Within r²SCAN+D3(BJ), a two-dimensional structure of trigonal titanium diselenide (P$\bar{3}$c1) (2 layers thick) is found to have a density of states N(E) averaged over approximately E$_F$ ± 0.2 eV of 0.123 states/eV per atom. The V$_{\mathrm{Se}}^{0}$ defect (site 1 of 2) in monoclinic ordered CdS$_{0.25}$Se$_{0.75}$ (C2/m) (32 atoms per supercell) was studied in DFT (PBEsol) (remark: doubtful: it relaxed to a cell whose proportions differ from the given one's by over 8%), where its density of states N(E) averaged over approximately E$_F$ ± 0.4 eV equals 0.109 states/eV per atom. Within HSE06 hybrid DFT, rhombohedral SnSi$_6$C$_7$ (R3) is found to have a theoretical largest eigenvalue gap in the neighborhood of the Fermi level of 2.379 eV and a theoretical energy separation between the highest filled and lowest empty states of 2.379 eV. The I$_{\mathrm{Te}}$ defect in cubic Cu$_3$NiTe$_4$ (copper nickel telluride) (P$\bar{4}$3m) (site fraction 1/16) was studied in DFT (PBEsol), where its unit-cell edge length a equals 5.648 Å, its mean dopant–neighbour distance over the 4 closest atoms equals 2.616 Å and its atomic volume change ΔΩ/Ω$_0$ equals 0.756 %. The Ga$_{\mathrm{Zn}}$ defect (site 2 of 2) in tetragonal MgRh$_4$Zn$_2$Ge (magnesium rhodium zinc germanide) (P4/mmm) (site fraction 1/8) was studied in r²SCAN+rVV10, where its ΔE$_{sub}$ equals -0.76 eV. Within r2SCAN meta-GGA, the C$_{\mathrm{i}}^{0}$ defect in trigonal ScPtZn intermetallic (P31m) (pure-element reservoirs, 27-atom supercell) is found to have a formation energy of 1.51 eV. Bi substituting for Zn in Ca5ZnO6 (C2/m) (1 in 4) was studied in r2SCAN meta-GGA, where its ΔE$_{sub}$ equals 3.34 eV. The Ru$_{\mathrm{Ir}}^{0}$ defect in orthorhombic RuIrO$_4$ (ruthenium iridium oxide) (Cmmm) (24 atoms per supercell) was studied in r2SCAN meta-GGA, where its density of states N(E) averaged over approximately E$_F$ ± 0.4 eV equals 0.471 states/eV per atom. orthorhombic bismuth fluoride (Cmcm) was studied in HSE06 hybrid DFT, where its mean atomic volume equals 14.0 Å^3/atom. In experiments on BiF3 (Fm-3m), the volume is 12.10 Å³/atom (295 K, diffraction). Within rev-vdW-DF2, the Mg$_{\mathrm{Nb}}$ defect in C15 NbCr$_2$ (Fd$\bar{3}$m) (site fraction 1/8) is found to have a density of states N(E) averaged over approximately E$_F$ ± 0.4 eV of 0.927 states/eV per atom. Within r²SCAN+SOC, the Zr$_{\mathrm{Bi}}^{0}$ defect in trigonal Zr$_6$RuBi$_2$ intermetallic (P31m) (27 atoms per supercell) is found to have a density of states N(E) averaged over approximately E$_F$ ± 0.4 eV of 0.927 states/eV per atom. hexagonal Ni$_2$Mo$_3$O$_8$ (nickel molybdenum oxide) (P6$_3$mc) was studied in r²SCAN+rVV10, where its maximum atom-resolved spin moment equals 1.663 Bohr magnetons. Experimentally, it has an ordered moment of 1.47 μB (hexagonal, polar honeycomb M2Mo3O8 type, single crystal, for Ni, 2 K, single-crystal neutron diffraction). Within HSE03, the (001) surface plane of orthorhombic Pd$_2$Al intermetallic (Pnma) (t$_{film}$ = 3.9 Å) (remark: doubtful) is found to have a workfunction of 4.50 eV. Within r2SCAN meta-GGA, orthorhombic BaMg$_2$MnSe$_4$ (barium magnesium manganese selenide) (Cmcm) is found to have a maximum atom-resolved spin moment of 4.273 Bohr magnetons. The (110) surface plane of tetragonal TaCu$_2$Zn$_3$ intermetallic (P4/mmm) (t$_{film}$ = 8.0 Å) was studied in DFT-LDA, where its workfunction equals 4.22 eV. Within sX-LDA, the (100) surface plane of orthorhombic MgCd$_2$O$_3$ (magnesium cadmium oxide) (Cmc2$_1$) (t$_{film}$ = 10.5 Å) is found to have an electron affinity χ of 4.45 eV. monoclinic Sr$_2$InTaO$_6$ (strontium indium tantalum oxide) (C2/m) was studied in r2SCAN meta-GGA, where its theoretical largest eigenvalue gap in the neighborhood of the Fermi level equals 4.631 eV and its theoretical energy separation between the highest filled and lowest empty states equals 4.631 eV. Experiment gives Sr2InTaO6 (P21/c) a band gap of 3.84 eV (powder, diffuse reflectance). Within AM05, As substituting for Si (4-fold site) in SrRuSi3 (I4mm) (1 in 27) is found to have a density of states N(E) averaged over approximately E$_F$ ± 0.4 eV of 0.499 states/eV per atom. Within sX-LDA, monoclinic CsCdInP$_2$ (cesium cadmium indium phosphide) (C2/m) is found to have a theoretical bandgap of 0.82 eV. Within AM05, the Ge$_{\mathrm{Sb}}$ defect in monoclinic Al$_6$PAs$_4$Sb (Pm) (site fraction 1/4) (remark: doubtful: it includes the strain energy of another functional's geometry) is found to have a ΔE$_{sub}$ of 0.71 eV. Within vdW-DF-cx, the (10$\bar{1}$0) surface plane of trigonal Mg$_2$Ag$_3$In intermetallic (P$\bar{3}$m1) (t$_{film}$ = 16.2 Å) is found to have a workfunction of 3.48 eV. Within DFT (PBEsol), the He$_{\mathrm{i}}^{0}$ defect in tetragonal WPt$_6$Zn intermetallic (P4/mmm) (pure-element reservoirs, 32-atom supercell) is found to have a formation energy of 4.45 eV. Within r2SCAN meta-GGA, the (100) surface plane of orthorhombic BaSr$_2$Zn$_4$ intermetallic (Immm) (t$_{film}$ = 11.0 Å) is found to have a surface energy of 0.60 J/m². orthorhombic HfTa$_2$SiGe (Pmc2$_1$) was studied in MS2, where its theoretical bandgap equals 0.00 eV. The Al$_{\mathrm{Ge}}$ defect in alpha-ThSi2-type lanthanum digermanide (site fraction 1/20) was studied in DFT (PBEsol), where its ΔE$_{sub}$ equals 0.14 eV. orthorhombic chromium sulfide chloride (Pmmn) was studied in HSE06 hybrid DFT, where its maximum atom-resolved spin moment equals 2.837 Bohr magnetons. Within r2SCAN meta-GGA, the (11$\bar{2}$0) surface plane of rhombohedral lithium azide (R$\bar{3}$m) (t$_{film}$ = 9.7 Å) is found to have a VBM depth below vacuum of 6.16 eV. rhombohedral K$_4$ZnAsP (R3m) was studied in MACE-MPA-0 (machine-learned potential), where its Hill-averaged shear modulus G$_H$ equals 7.74 GPa, its Hill Young's modulus E$_H$ equals 19.76 GPa, its Γ-point frequency of the computational cell's topmost phonon branch equals 380.9 cm-1, its ν (Hill average) equals 0.277, its polycrystalline longitudinal sound velocity equals 3.394 km s⁻¹ and its transverse wave speed c$_T$ in a polycrystalline solid equals 1.886 km s⁻¹. FrKScAgCl6 (F-43m) was studied in TPSS (remark: doubtful: the cell and its end members may not have kept one structure), where its formation energy referenced to the Fm$\bar{3}$m phases of Fr$_2$ScAgCl$_6$ and K$_2$ScAgCl$_6$ equals 1.904 meV atom⁻¹. The (001) surface plane of cubic vanadium (Im$\bar{3}$m) (t$_{film}$ = 8.9 Å) was studied in r²SCAN+rVV10 (remark: doubtful: a missing or small moment may come from starting with too little spin, or none), where its workfunction equals 3.89 eV. When V (Im-3m) is measured, the work function is 4.12 eV (thermionic). Within r2SCAN meta-GGA, the V$_{\mathrm{Li}}^{0}$ defect in argyrodite Li$_6$PO$_5$Cl (52 atoms per supercell) is found to have a mean outward relaxation of the nearest neighbours around the defect of 0.087 Å and a displacement d$_{max}$ of the most displaced host atom of 0.279 Å. Within r2SCAN meta-GGA, tetragonal In$_2$GaP$_2$Sb (I$\bar{4}$m2) is found to have a mean atomic volume of 26.6 Å^3/atom.